Computed values

Crystal; Symmetry; System; experimental value; Functional; Remark; Result
Cs2KSbF6; Fm-3m; -; -; PBE0; -; "theoretical direct gap Eg,dir 6.207 eV; median energy of optical transitions 13.89 eV"
In7GaSe4S4; P3m1; -3% biaxial strain in the (0001) plane; -; rev-vdW-DF2; -; theoretical direct gap Eg,dir 0.883 eV
Ge2SnSiO8; Pmmm; +1% uniaxial strain along [001]; -; r²SCAN; -; theoretical direct gap Eg,dir 2.267 eV
orthorhombic CsGaTe₂; Ama2, no. 40; +0.75% shear, axes [100] and [001]; -; MN12-SX; -; theoretical direct gap Eg,dir 2.016 eV
87R-SiC; R3m; +2.4% biaxial strain in the (0001) plane; unstrained SiC (cubic, F-43m): smallest direct gap 6.0 eV (300 K); HSE; -; "theoretical direct gap Eg,dir 4.045 eV; E_strained − E_unstrained 22.10 meV per atom; ⟨σ∥⟩ (tension positive) 13.70 GPa"
beta-AgGaO₂; -; -; band gap 2.2 eV (powder); vdW-DF; -; theoretical direct gap Eg,dir 0.532 eV
alpha-N; Pa-3; at 2 GPa; N2 (Pa-3): optical gap 8.5 eV (film, 6 K, VUV absorption); rev-vdW-DF2; doubtful: the pseudopotential, basis or grid may have caused an error; theoretical direct gap Eg,dir 6.716 eV
monoclinic YAgS₂; C2/m, no. 12; -; -; HSE; -; theoretical direct gap Eg,dir 3.066 eV